crystal & space group & system & method & remark & result & experiment \\
\hline
Gd₂Ge₂Mg & No. 127 & +0.75% uniaxial strain parallel to [001] & GGA-PBE & - & volume 23.2 Å3/atom & unstrained Gd2Ge2Mg (P4/mbm): volume 22.77 Å³/atom (diffraction) \\
ISbZn₂ & No. 156 & - & r2SCAN+D3(BJ) & doubtful: it includes the strain energy of another functional's geometry & heat of formation -0.26 eV/atom & - \\
ordered Mg₀.₅Cd₀.₅Te & No. 115 & - & GGA-PBE & without LO-TO splitting & highest phonon wavenumber at q = 0 (without LO–TO splitting) 247 cm-1 & - \\
B2 AuZn & No. 221 & - & GGA-PBEsol & - & bulk modulus 143 GPa & bulk modulus 138.4 GPa (single crystal, from measured elastic constants) \\
orthorhombic BF₄Na & - & strained +3.6% in shear between [010] and [001] & LDA & - & effective mass of electrons 0.61 m0 & - \\
zinc-blende GaSb & F-43m & +4.5% biaxial strain in the (001) plane, other dimensions held & GGA-PBEsol & - & frequency of the lowest Γ-point optical mode (negative values denote imaginary frequencies) 195.9 cm-1 & - \\
Al₁₀CoTa & No. 148 & -2.4% (0001) biaxial strain, out-of-plane dimension fixed & WC & - & D(E) averaged from about 0.4 eV below to about 0.4 eV above E_F 0.342 states/eV per atom & - \\
ordered ZnS₀.₄Se₀.₄Te₀.₂ & No. 160 & (10-10)-plane biaxial strain: +2.4% & PET-MAD-S 1.6 (machine-learned potential) & - & strain energy E_s 9.235 meV/atom; mean in-plane stress σ_∥ (positive = tensile) 2.671 GPa & - \\
AlCuIr & No. 12 & - & r²SCAN & - & heat of formation -0.42 eV/atom & - \\
MoO₈V₃ & No. 12 & - & GGA-PBEsol & - & heat of formation -2.31 eV/atom & - \\
2H-Si₀.₅Ge₀.₅ & - & - & GFN1-xTB (tight binding) & - & Voigt–Reuss–Hill shear modulus 37.59 GPa; Hill-averaged Young's modulus 96.76 GPa; energy relative to the Imm2 phase 25.30 meV/atom & - \\
PPbSY & No. 123 & (001)-plane biaxial strain: +2.4% & rVV10 & - & D(E) averaged from about 0.2 eV below to about 0.2 eV above E_F 0.084 states/eV per atom & - \\
Co₂Cu & No. 164 & (0001)-plane biaxial strain: +3% & GGA-PBEsol & - & strain along the (0001) plane normal -1.734 % & - \\
wurtzite AlSb & - & - & LDA & - & elastic stiffness coefficient c33 116.8 GPa; elastic stiffness coefficient c44 23.70 GPa & - \\
Pr2CdTiO6 & Fm-3m & - & GGA-PBEsol & - & ρ 6.918 g/cm³; mean nearest-neighbour distance 2.106 Å; length of lattice vector a 8.024 Å; average Cd-site bond length (6 nearest neighbors) 2.117 Å & - \\
ordered Mg₀.₄Zn₀.₆S₀.₈Se₀.₂ & No. 160 & (0001)-plane biaxial strain: +4.5% & mBJ & - & hole effective mass (harmonic mean over directions) 0.664 m0 & - \\